Simulation summary

Calculations on a Mo2WTa(010) slab [Imm2] (6.7-Å-thick slab) with HISS (remark: doubtful: it includes the strain energy of another functional's geometry) yield a surface energy of 3.74 J/m².
With LDA, we obtain for VSiTe [P4/nmm] a DOS near EF (about ±0.2 eV) of 0.693 states/eV per atom.
With GGA-PBEsol, we obtain for a (110) thin film of Au2Nb3 (roughly 10 Å in thickness, outermost Nb sites occupied by Ta) a computed electronic band gap of 0.00 eV.
With r²SCAN, we obtain for CoVSi [P63mc] a V/N of 12.1 Å^3/atom. In experiments on CoVSi (Pnma), the volume is 12.23 Å³/atom (293 K, diffraction).
Calculations on Ta2AuAgS6 [C2/m] with r²SCAN yield a ρ of 7.646 g cm⁻³, a nearest-neighbor distance averaged over all atoms of 2.460 angstrom, an a-axis length of 14.28 angstrom, a lattice parameter b of 3.390 angstrom, a cell length c of 7.714 angstrom and an angle β between the conventional lattice vectors a and c of 92.05 degrees.
Calculations on Zr_{In} (site 2 of 2) in In2Zn3Se6 [R3] (1 of 6 replaced) with GGA-PBEsol (remark: doubtful) yield a substitution energy E_sub of -0.51 eV.
With r²SCAN, we obtain for the (101) surface of InGa2Te4 [I-42m] (10.9 Å film) an electron affinity of 4.75 eV.
Calculations on Cl_{Te} in ZnCd3S3Te [R3m] (1 of 4 replaced) with OFR2 yield a computed width of the largest electronic gap close to EF of 0.824 eV and a computed energy gap between occupied and unoccupied states of 0.000 eV.
Calculations on a Ga3Nb5(101) slab [I4/mcm] (11.3-Å-thick slab) with GGA-PBEsol yield a work function φ of 4.10 eV.
With GGA-PBEsol, we obtain for SnCu3Pt4 [I4/mmm] a compression modulus of 216 GPa.
With GGA-PBEsol, we obtain for Pd2Pt5Ni3Ru2 [Imm2] a ΔEf of -0.01 eV atom⁻¹.
Calculations on GaVO4 (gallium vanadate) [C2/m] with r²SCAN yield a V/N of 11.3 Å^3/atom.